Within GGA-PBE, Ni5Zn4Ga (P4/m) (-3.6% uniaxial strain along [001], other dimensions held) is found to have a DOS within ~0.2 eV of E_F of 0.445 states/eV per atom, a strain energy E_s of 11.01 meV/atom and a uniaxial tensile stress (negative in compression) of -8.241 GPa.
ordered Ba0.5Sr0.5PbO3 (Imm2) was studied in WC, where its cell volume per atom equals 15.7 Å^3/atom.
TiHf2C2N (P3m1) was studied in GGA-PBE, where its cell volume per atom equals 11.6 Å^3/atom.
Within SevenNet-0 (machine-learned potential), Pb4C3Ge (P3m1) (remark: doubtful: it includes the strain energy of another functional's geometry) is found to have a formation energy from the elements of 1.31 eV per atom.
Within PBE+D3(BJ), AuSbF2Br2 (P4mm) is found to have a theoretical E_g of 0.00 eV.
Within EAM (force field), face-centered cubic rhenium is found to have a cell volume per atom of 14.8 Å^3/atom. When Re (P63/mmc) is measured, the volume is 14.71 Å³/atom (diffraction).
Within rigid-ion Morse (force field), cubic BaZrO3 (Pm-3m) (+2% uniaxial strain along [111]) is found to have a strain energy E_s of 3.913 meV/atom and a uniaxial tensile stress (negative in compression) of 4.260 GPa.
Within GGA-PBEsol, InS (P63/mmc) is found to have a cell volume per atom of 21.7 Å^3/atom. In experiments on InS (Pnnm), the volume is 23.29 Å³/atom (diffraction).
pyrite-type iridium oxide was studied in GGA-PBEsol, where its bulk modulus K equals 328 GPa.
α-magnesium antimonide ((10-10) in-plane biaxial strain of -2%) was studied in PW91 (remark: without LO-TO splitting), where its highest Γ-point phonon frequency equals 261 cm⁻¹.
Within PBE+D3(BJ), VBiSe4 (P3m1) is found to have an a of 3.683 Å, a c of 11.88 Å, a calculated density of 6.848 g cm⁻³ and a mean nearest-neighbour distance of 2.695 Å.
InAg (P3m1) (+1.6% [0001] uniaxial strain) was studied in r²SCAN (remark: doubtful), where its DOS within ~0.2 eV of E_F equals 0.309 states/eV per atom.
Within GGA-PBEsol, TaTiSi2 (Cmmm) (remark: doubtful) is found to have a Fermi velocity averaged over the Fermi surface of 4.618 10⁵ m/s.
omega-phase titanium ((11-20) in-plane biaxial strain of -0.8%) was studied in GGA-PBEsol, where its cell volume per atom equals 16.3 Å^3/atom. In experiments on unstrained Ti (P63/mmc), the volume is 17.66 Å³/atom (diffraction).
VNbLu2O8 (I-4) (in the unit cell of Ce2NbVO8) was studied in GGA-PBEsol, where its mean nearest-neighbour distance equals 1.907 Å and its mean distance d_avg of the 8 nearest atoms from the Lu site equals 2.405 Å.
aluminum sulfide (R3) was studied in DFT-LDA, where its direction-averaged hole mass m_h (harmonic mean) equals 1.357 mₑ.
GeSi2 (P-3m1) ((0001) in-plane biaxial strain of -2.4%) was studied in HSE, where its theoretical smallest direct gap equals 1.903 eV.
Within DFT-LDA, VTi (Cmmm) (in the unit cell of TiNb) (remark: without LO-TO splitting) is found to have a highest Γ-point phonon frequency of 174 cm⁻¹.
Be5Fe2Al4 (C2/m) (+1.2% biaxial strain in the (001) plane) was studied in PET-OMat-S (machine-learned potential), where its cell volume per atom equals 11.5 Å^3/atom.
Within GGA-PBEsol, CuPr2S4 (I4/mmm) is found to have a cell volume per atom of 20.1 Å^3/atom.
Within GGA-PBEsol, TiAl2SrO6 (R32) (at 2.5 gigapascals) (remark: doubtful) is found to have a conduction-band effective mass of 1.81 mₑ.
Within rSCAN, Al10WTa (P312) is found to have a formation energy from the elements of -0.19 eV per atom.
Within r²SCAN, H4MnO2Br2 (C2/m) (+2% [010] uniaxial strain) (remark: not the ground state) is found to have a maximum atom-resolved spin moment of 4.545 μ_B, a strain energy E_s of 0.270 meV/atom and a uniaxial tensile stress (negative in compression) of 0.398 GPa.
GeSi2N4 (Pm) was studied in GFN1-xTB (tight binding) (remark: doubtful), where its conduction-band effective mass equals 1.32 mₑ.
B2PN (P-4m2) ((001) in-plane biaxial strain of -0.8%) was studied in GFN1-xTB (tight binding) (remark: without LO-TO splitting), where its highest Γ-point phonon frequency equals 912 cm⁻¹.
Within GGA-PBEsol, copper(I) chloride (P4/nmm) is found to have an energy difference ΔE vs. the rock salt (B1) structure of -114.7 meV/atom.
Y2TaNbO8 (C2) (-2.4% biaxial strain in the (010) plane) was studied in SevenNet-l3i5 (machine-learned potential), where its strain energy E_s equals 14.87 meV/atom and its mean in-plane normal stress in the tension-positive convention equals -7.953 GPa.
Within vdW-DF2, SnGe7 (P3m1) is found to have a theoretical E_g of 0.00 eV. As measured, SnGe7 (alloy, Fd-3m) has a band gap of 0.49 eV (film, 4 K, photoluminescence peak).
Nb2ZrHf2N5 (R3m) was studied in GGA-PBEsol, where its formation energy from the elements equals -1.69 eV per atom.
TiCaSrO4 (I4mm) ((001) in-plane biaxial strain of -3%) was studied in DFT-LDA, where its direction-averaged hole mass m_h (harmonic mean) equals 1.361 mₑ.
HfO2 (P42/nmc) (at 15 GPa) was studied in MACE-MPA-0+D3(BJ) (machine-learned potential), where its cell volume per atom equals 10.3 Å^3/atom. Measurements on HfO2 (P21/c) at ambient pressure find a volume of 11.53 Å³/atom (diffraction).
Within TPSS, HgY2P2Br2 (R3m) (remark: doubtful: it includes the strain energy of another functional's geometry) is found to have a formation energy from the elements of -1.13 eV per atom.